DFT results

## ordered BaCd0.5Hg0.5Te2 in Pmn2_1, orthorhombic
MACE-MPA-0 (machine-learned potential) results
ΔHf: -1.03 eV atom⁻¹

## ScB2N3 in Fmm2, orthorhombic
r2SCAN+rVV10 results
effective mass of electrons: 0.53 m_e

## ZnGeN2 in R3m, rhombohedral, 3 GPa
PET-OMAD-S+D3(BJ) (machine-learned potential) results
V/N: 11.1 Å^3/atom
measured: ZnGeN2 (Pna21) at ambient pressure: volume 11.40 Å³/atom (diffraction)

## rutile MgF2
PBEsol results
VRH shear modulus G: 50.60 GPa
modulus of elasticity (Hill average): 129.8 GPa
elastic constant C11: 133.8 GPa
elastic constant C12: 90.12 GPa
elastic constant C13: 63.86 GPa
measured: shear modulus 53.9 GPa, Young's modulus 137 GPa, C11 138 GPa (single crystal), C12 90 GPa (298 K, ultrasonic pulse superposition), C13 62 GPa (single crystal)